Computed values

| formula | space group | system | functional | remark | result | expt. |
|---|---|---|---|---|---|---|
| CaYPt2 | P4/mmm | - | PET-MAD-S 1.6 (machine-learned potential) | - | K0 73 GPa | - |
| ordered Mg0.25Zn0.75Se0.75Te0.25 | Cm | - | GGA-PBEsol | doubtful | static dielectric constant κ 10 | - |
| MgCaO2 | R-3m | - | LDA | - | lowest Γ-point phonon frequency excluding acoustic modes (imaginary reported as negative) 219.8 cm-1; average high-frequency dielectric constant 3.669; mean long-wavelength refractive index 1.915; optical anisotropy Δn (ne − no) -0.004 | - |
| Zn3CoN | P4/mmm | uniaxially strained by +2% along [001] | SevenNet-0 (machine-learned potential) | without LO-TO splitting | highest optical phonon frequency at Γ 587 cm-1 | - |
| orthorhombic LaTaO4 | - | - | r²SCAN | - | average volume per atom 14 Å³ per atom | volume = 13.72 Å³/atom (diffraction) |
| CoLi7 | I4/mmm | - | GGA-PBEsol | - | K0 19 GPa | - |
| TiV4W | F-43m | (001) biaxial strain, ε = +1% | GGA-PBEsol | - | near-Fermi-level density of states (DOS, window half-width ≈ 0.2 eV) 1.511 states/eV per atom; strain energy 2.015 meV atom⁻¹; mean in-plane stress (negative in compression) 2.297 GPa | - |
| Ni9Ga2Ge | P-3m1 | - | r2SCAN+rVV10 | - | total magnetic moment per atom 0.2 Bohr magnetons per atom | - |
| Li3H2F | P-3m1 | - | PBE0 | - | calculated direct band gap 6.154 eV | - |
| Rb2MgC2O6 | R-3m | - | GGA-PBEsol | - | average volume per atom 13 Å³ per atom | - |
| LuCuNO | P4/mmm | - | GGA-PBEsol | - | C13 98.35 GPa; C33 478.3 GPa; C44 78.91 GPa; Poisson's ratio νH in the Hill approximation 0.278; isotropic aggregate VP 5.578 km s⁻¹; S-wave velocity of the polycrystalline material 3.095 km s⁻¹ | - |
| CaNiAg | Imma | - | GGA-PBEsol | - | lowest Γ-point phonon frequency excluding acoustic modes (imaginary reported as negative) 75.43 cm-1; e-ph coupling constant 0.170; electron mean free path at 300 K 12.62 nm | - |
| TiTaWRu3 | P3m1 | - | PET-MAD-S 1.6 (machine-learned potential) | - | lowest Γ-point phonon frequency excluding acoustic modes (imaginary reported as negative) 92.08 cm-1 | - |
| InGaI6 | C2 | - | HSE06+D3(BJ) | - | electron effective mass m* 0.68 mₑ | - |
| Ba2RuRhGe2 | P-4m2 | +1% uniaxial deformation along [100], cell otherwise fixed | GGA-PBEsol | - | near-Fermi-level density of states (DOS, window half-width ≈ 0.2 eV) 0.593 states/eV per atom; strain energy 0.943 meV atom⁻¹; uniaxial stress σ (positive in tension) 1.183 GPa | - |
| Ba4OSe3 | R-3m | - | GGA-PBEsol | - | K0 45 GPa | - |
| In4PTe3 | Pm-3m | - | SCAN | - | average volume per atom 28 Å³ per atom | - |
| ordered KTe0.5S1.5 | Cc | - | HISS | - | calculated E_gap 3.5 eV | - |
| ordered Cd0.2Mg0.6Zn0.2S0.4Te0.6 | Cm | - | SOGGA | - | hole effective mass mh* harmonically averaged over directions 0.591 mₑ; enthalpy of mixing ΔH_mix from the Cm end members CdZn4S2Te3 and CdMg4S2Te3 35.17 meV atom⁻¹ | - |
| TbNbSi | P4/nmm | - | PET-OMat-S (machine-learned potential) | - | average volume per atom 21 Å³ per atom | - |
| MnCoPtNi | Pmmm | (001) biaxial strain, ε = -0.75% | GGA-PBEsol | without LO-TO splitting | highest optical phonon frequency at Γ 276 cm-1 | - |
| CaMg2N2 | P-3m1 | -0.75% uniaxial strain along [0001] | r²SCAN | - | strain energy 0.441 meV atom⁻¹; uniaxial stress σ (positive in tension) -1.296 GPa | - |
| Al3BNP3 | Cm | pressure: 2 GPa | r²SCAN | - | average volume per atom 15 Å³ per atom | - |
| ZrSn2GeO8 | I-4 | - | MACE-MPA-0 (machine-learned potential) | doubtful: the cell is unstable against strain in DFT | C11 241.2 GPa; C12 246.6 GPa; C13 116.2 GPa; C33 252.7 GPa; C44 17.95 GPa | - |
| ZrNbBi | I4/mmm | - | GGA-PBEsol | - | K0 118 GPa | - |
| CuGa2AsSe2 | I-4m2 | - | PET-MAD-S 1.6 (machine-learned potential) | - | K0 63 GPa | - |
| RbAuH2 | R-3m | - | PBEsol+D3 | doubtful: it relaxed to a cell whose proportions differ from the given one's by over 8% | average volume per atom 23 Å³ per atom | - |
| Nb7Mo | P4/mmm | - | LDA | - | near-Fermi-level density of states (DOS, window half-width ≈ 0.2 eV) 1.251 states/eV per atom | - |
| SrCaZnAs2 | Cmc21 | - | GGA-PBEsol | - | hole effective mass mh* harmonically averaged over directions 0.229 mₑ; Voigt–Reuss–Hill shear modulus 31.44 GPa; Young's modulus (Voigt–Reuss–Hill average) 77.64 GPa; Poisson's ratio νH in the Hill approximation 0.235; isotropic aggregate VP 4.398 km s⁻¹ | - |
| CrB4 | Immm | - | AM05 | - | near-Fermi-level density of states (DOS, window half-width ≈ 0.2 eV) 0.098 states/eV per atom | - |
| CoNiCu | P3m1 | - | MVS | - | near-Fermi-level density of states (DOS, window half-width ≈ 0.2 eV) 1.018 states/eV per atom; Fermi velocity averaged over the Fermi surface 3.250 10⁵ m/s; spin polarization around the Fermi energy -73.70 %; largest on-site spin moment 1.936 Bohr magnetons | - |
| InGaAl4N3P3 | Cm | +3% uniaxial deformation along [100], cell otherwise fixed | r²SCAN | - | ⟨dNN⟩ 2.064 Å; min. In–1NN distance 2.221 Å; d_max from In to its first coordination shell 2.535 Å | - |